Calculated properties

formula  symmetry  case  method  mean atomic volume [Å^3/atom]  experimental value
Cd2Mg5S7  R3m  -  DFT-r2SCAN  23.4  -
Al12NiCo3Ta8  R-3m  at p = 5 GPa  PET-OMat-S (machine-learned potential)  14.3  -
C4Br4S3  P-1  -  rVV10  22.4  -
Ni6Pd2Pt  C2/m  -  EAM (force field)  12.1  -
CrB-type VB  Cmcm  -  SevenNet-0 (machine-learned potential)  9.1  volume = 9.16 Å³/atom (295 K, diffraction)
Ni4Pd3  Immm  -  DFT-PBEsol  12.3  -
V2Sc7Te2  Imm2  -  PET-OMat-S (machine-learned potential)  22.9  -
Ga2Al2ScN5  I-4m2  (001) biaxial strain, ε = +1%  DFT-PBEsol  11.6  -